First-principles data

Ti₂GeO₂ (space group Immm); r2SCAN; D_calc 5.33 g/cm^3; energy above the lowest-energy combination of other phases 165 meV per atom; cohesive energy 5.92 eV atom⁻¹; DOS(E_F) 0.45 per eV per atom
Ba₂NbMoO₆ (space group Fm3̄m); HSE06; V/N 14 Å3/atom
NbSiO₄ (space group I4₁/amd); r2SCAN; E_f -2.8 eV atom⁻¹
MgNb2O4 (space group Pnnm), no spin; r2SCAN; V/N 11 Å3/atom
LaMgSi₂ (space group Cmcm); r2SCAN; elastic shear modulus 42 GPa; tensile modulus 106 GPa
Cr₂FeP₃ (space group Pnma), (101) surface plane; r2SCAN; E_vac − E_F 4.7 eV
ZrNb3C4 (space group R-3m); PBEsol+DMFT at 600 K with a fixed double counting, paramagnetic; energy gap from paramagnetic DMFT 0.0 eV; DMFT mass enhancement 1.05; DMFT Sommerfeld coefficient C_el/T per formula unit 6.9 mJ/(mol K²); maximum DMFT instantaneous local moment √⟨m_z²⟩ 1.66 Bohr magnetons; largest long-time local moment (z component, paramagnetic DMFT) 0.08 Bohr magnetons
InAlSe₂S (space group P6₁); r²SCAN+rVV10; E_f -0.9 eV atom⁻¹
PtTiF₇ (space group C2/c); r²SCAN+rVV10; E_f -2.6 eV atom⁻¹
YFeSc2O6 (space group Pc); r²SCAN+U; V/N 11 Å3/atom
MoSi2O7 (space group P21); r²SCAN+rVV10; calculated energy gap 2.2 eV
SrTiO (space group C2/m); r2SCAN; E_f -1.9 eV atom⁻¹
NiPtGeO₅ (space group Pc); r²SCAN+U; D_calc 7.00 g/cm^3; energy above the lowest-energy combination of other phases 337 meV per atom
Na2CoRh4B4 (space group Fmmm); r2SCAN; V/N 13 Å3/atom
Rh₂Si₃Bi (space group P2₁/m); r2SCAN; D_calc 7.94 g/cm^3; energy above the lowest-energy combination of other phases 198 meV per atom; cohesive energy 4.90 eV atom⁻¹; DOS(E_F) 0.22 per eV per atom
Lu₃RhO₆ (space group P2₁/c); HSE06; calculated lowest direct bandgap 3.87 eV; bandgap calculated with spin–orbit coupling (SOC) 3.72 eV
Li₂FeF₄ (space group Pmmm); r²SCAN+U; bulk modulus B_0 51 GPa
CuV2S4 (space group Cm); r2SCAN; D_calc 3.96 g/cm^3; energy above the lowest-energy combination of other phases 86 meV per atom; cohesive energy 4.51 eV atom⁻¹; DOS(E_F) 0.21 per eV per atom; vs experiment: CuV2S4 (spinel, Fd-3m): density 4.12 g/cm³ (X-ray density)
HfWO4 (space group P21/c); r2SCAN; V/N 11 Å3/atom
Cr₄Sb₂P₃ (space group P1̄); r²SCAN+rVV10; magnetization M 0.0 μ_B/atom
RbBe(BF₄)F₂ (space group Pm); HSE06; calculated energy gap 9.1 eV
YCrMoN₄ (space group Pnma); r2SCAN; maximum local moment m_max 2.43 Bohr magnetons; net magnetization 0.00 T; energy advantage of parallel spin alignment over the best alternative arrangement -10 meV per magnetic atom
Al₂O₃ (space group C2/c); r2SCAN; V/N 9 Å3/atom; vs experiment: Al2O3 (R-3c): volume 8.50 Å³/atom (diffraction)
MgPNS₂ (space group P2₁/c); r²SCAN+rVV10; magnetization M 0.0 μ_B/atom
Sc₂Mn₅ (space group P1); r2SCAN; maximum local moment m_max 4.18 Bohr magnetons; net magnetization 0.00 T; abs(P(E_F)) 0.00 %; energy advantage of parallel spin alignment over the best alternative arrangement -230 meV per magnetic atom
AlMoO₃ (space group P2₁/m); r²SCAN+U; magnetization M 0.0 μ_B/atom
AuSbO (space group P-1); r²SCAN+rVV10; D_calc 9.70 g/cm^3; energy above the lowest-energy combination of other phases 96 meV per atom; cohesive energy 3.87 eV atom⁻¹; DOS(E_F) 0.13 per eV per atom
ScOsO₄ (space group I4̄m2); HSE06; maximum local moment m_max 1.33 Bohr magnetons; net magnetization 0.00 T
beta-BeO; HSE06; calculated lowest direct bandgap 9.18 eV; vs experiment: BeO (wurtzite, P63mc): band gap 10.6 eV
InCrO₂ (space group R3̄m); r²SCAN+U; maximum local moment m_max 2.44 Bohr magnetons; net magnetization 0.00 T; abs(P(E_F)) 0.00 %; energy advantage of parallel spin alignment over the best alternative arrangement -7.1 meV per magnetic atom
Sb₂Se₂S (space group R3̄m); HSE06; calculated lowest direct bandgap 0.31 eV; vs experiment: Sb2Se2S (alloy, Pnma): band gap 1.25 eV (nanostructure, optical absorption)
AgNiPd₃Se₄ (space group P2₁), (102̄) surface plane, non-spin-polarized; r2SCAN; E_vac − E_F 5.1 eV